DFT results

hexagonal ScTi5 (space group P-62m, hexagonal), at the lattice parameters of ScZr5 by TM → DOS near E_F (about ±0.2 eV) 1.515 states/eV per atom
monoclinic LiCuGa2Se2S2 (space group C2, monoclinic) by rev-vdW-DF2 → volume 21 Å3/atom
orthorhombic TaVSn (space group Imma, orthorhombic) by MACE-MPA-0 (machine-learned potential) → min. optical phonon freq. at Γ (imag. as negative) -54.61 cm^-1
TiPt2S3Se3 (space group P3m1), -4.5% biaxial strain in the (0001) plane by rVV10 → min. optical phonon freq. at Γ (imag. as negative) 16.28 cm^-1
KRbCaZn2Se4 (space group Cm) by DFT-PBEsol → min. optical phonon freq. at Γ (imag. as negative) 57.83 cm^-1, relative permittivity ε_r (electronic contribution, averaged over directions) 5.221, directionally averaged long-wavelength refractive index 2.285
rhombohedral Ga2TeSe (space group R3m, rhombohedral) by DFT (LDA) → conduction-band effective mass 0.12 m_0
rhombohedral RaSrO2 (space group R-3m, rhombohedral) by DD-r2SCANH → calculated band gap E_g 4.9 eV
monoclinic CuAg2C3N3Se3 (space group Cm, monoclinic) by DFT-PBEsol → bulk modulus B_0 35 GPa
Sc2In2GaN5 (space group C2/m) by DFT (LDA) (remark: doubtful: it includes the strain energy of another functional's geometry) → formation energy per atom -1.0 eV atom⁻¹
LiKHgTe (space group F-43m) by PET-OMat-S (machine-learned potential) → volume 30 Å3/atom
cubic TiHfNbIr (space group F-43m, cubic) by DFT-PBEsol → calculated band gap E_g 0.0 eV
rhombohedral RbBiOTe (space group R3m, rhombohedral) by r2SCAN+rVV10 → formation energy per atom -0.9 eV atom⁻¹
PbClI (space group P3m1) by rVV10 → min. optical phonon freq. at Γ (imag. as negative) 62.40 cm^-1
monoclinic Pb7Sn3 (space group C2/m, monoclinic) by PET-OMat-S (machine-learned potential) → formation energy per atom 0.0 eV atom⁻¹
tetragonal MgLa3Y2 (space group P4/mmm, tetragonal) by MACE-MPA-0 (machine-learned potential) → volume 34 Å3/atom
NO2 (space group P-1), at 2 GPa by optB86b-vdW → volume 11 Å3/atom [measured: NO2 (P21/c) at ambient pressure: volume 13.54 Å³/atom (228 K, diffraction)]